First-principles data

| crystal | space group | system | measured | theory | cell volume per atom [A^3/atom] |
|---|---|---|---|---|---|
| CdHgTe2 | No. 156 | P3m1 order with 50% unlike pairs | - | PBE | 36.6 |
| InAlSe3 | R-3 | - | - | WC | 23.1 |
| LaCuSTe | No. 14 | -1.5% biaxial strain in the (010) plane | unstrained LaCuSTe (P21/c): volume 23.46 Å³/atom (153 K, diffraction) | PBE+D3 | 23.0 |
| TaAl | No. 123 | - | - | LDA | 16.0 |
| silica (SiO2) | No. 182 | at 4 GPa | SiO2 (P3221) at ambient pressure: volume 12.58 Å³/atom (298 K, diffraction) | PBEsol+D3(BJ) | 13.7 |
| Sn2Ge3 | No. 8 | +1.5% biaxial strain in the (001) plane | - | GFN1-xTB (tight binding) | 27.7 |
| LiAuSn2 | No. 164 | -0.5% uniaxial strain along [0001] | - | r2SCAN | 22.6 |
| ScCu2PS2 | No. 139 | -3% uniaxial strain along [100] | - | PET-OMAD-S (machine-learned potential) | 17.5 |
| WMoS4 | P-6m2 | +3% uniaxial strain along [11-20] | - | rev-vdW-DF2 | 18.2 |
| Na2FeVF7 | No. 46 | - | Na2FeVF7 (C2/c): volume 13.06 Å³/atom (diffraction) | PBE+U | 13.8 |
| antimony (Sb) | No. 221 | - | volume 31.55 Å³/atom (diffraction) | PET-OMat-S (machine-learned potential) | 29.6 |
| In5ScN6 | P31m | - | - | LDA | 14.9 |